First-principles data

| formula | symmetry | system | method | result | experiment |
|---|---|---|---|---|---|
| CuAg | P6/mmm, #191 | keeping the CuIn lattice | DFT-HSE06 | lowest zone-center optical phonon frequency (negative if imaginary) -44.84 cm-1 | - |
| BaSeI | Immm | - | PET-MAD-S 1.6 (machine-learned potential) | lowest zone-center optical phonon frequency (negative if imaginary) 40.66 cm-1; average lattice thermal conductivity at 300 K 1.475 W m⁻¹ K⁻¹; average κL at 300 K (isotopically pure) 1.478 W m⁻¹ K⁻¹ | - |
| CaGeIn4S8 | R3m, #160 | - | DFT-PBEsol | lowest zone-center optical phonon frequency (negative if imaginary) 45.55 cm-1 | - |
| LaRhAl4Si2 | P4/mmm, #123 | - | PET-OMAD-S (machine-learned potential) | lowest zone-center optical phonon frequency (negative if imaginary) -128.3 cm-1 | - |
| Hf3Te2 | I4/mmm, #139 | [100] axis strained by +4.5%, remaining dimensions unchanged | r²SCAN+D3(BJ) | lowest zone-center optical phonon frequency (negative if imaginary) 55.10 cm-1 | - |
| CaAgCuSi2 | I-4m2 | at 6 GPa | DFT-PBEsol | lowest zone-center optical phonon frequency (negative if imaginary) 119.8 cm-1 | - |
| HfZrTa2Ge2 | I4mm, #107 | -1% uniaxial deformation along [110] | DFT-r2SCAN | lowest zone-center optical phonon frequency (negative if imaginary) 101.2 cm-1 | - |
| KGaSe2 | C2/c, #15 | (001) biaxial strain, ε = +2.4% | DFT-r2SCAN | lowest zone-center optical phonon frequency (negative if imaginary) 24.50 cm-1; average high-frequency dielectric constant 4.058; isotropically averaged refractive index n(λ → ∞) 2.014 | - |
| Ta5Fe | P4/mmm, #123 | (100) biaxial strain, ε = -1.2% | DFT-r2SCAN | lowest zone-center optical phonon frequency (negative if imaginary) 64.46 cm-1 | - |
| Mg2Sn4S5Se | Pmm2, #25 | - | MACE-MPA-0 (machine-learned potential) | lowest zone-center optical phonon frequency (negative if imaginary) -98.93 cm-1 | - |
| La2ScInO6 | R-3, #148 | - | CAM-B3LYP | lowest zone-center optical phonon frequency (negative if imaginary) -73.79 cm-1 | - |
| La2Ni2Al | Immm, #71 | - | DFT-PBEsol | lowest zone-center optical phonon frequency (negative if imaginary) 84.13 cm-1 | - |
| Ru2Rh | P-6m2, #187 | - | DFT-PBEsol | lowest zone-center optical phonon frequency (negative if imaginary) 86.00 cm-1 | - |
| zinc-blende BeSe | F-43m, #216 | (001) biaxial strain, ε = +1% | DFT-r2SCAN | lowest zone-center optical phonon frequency (negative if imaginary) 486.6 cm-1; average high-frequency dielectric constant 5.558; isotropically averaged refractive index n(λ → ∞) 2.357; Δn (ne − no) -0.014 | unstrained BeSe (F-43m): electronic permittivity = 6.1 |
| stannite Cu2ZnGeSe4 | I-42m | - | SOGGA | lowest zone-center optical phonon frequency (negative if imaginary) 57.74 cm-1 | - |
| RhIn2 | Cmc2_1, #36 | [001] axis strained by +3%, remaining dimensions unchanged | MACE-MPA-0 (machine-learned potential) | lowest zone-center optical phonon frequency (negative if imaginary) 39.95 cm-1 | - |